First-principles data

At the rVV10 level, C8H6F3NO (space group P-1, #2) (3 GPa) shows a volume of 8.4 Å³ per atom. When C8H6F3NO (P-1) at ambient pressure is measured, the volume is 10.30 Å³/atom (150 K, diffraction).
At the DFT-LDA level, 1T-titanium diselenide shows a volume of 20.4 Å³ per atom. As measured, it has a volume of 21.60 Å³/atom (diffraction).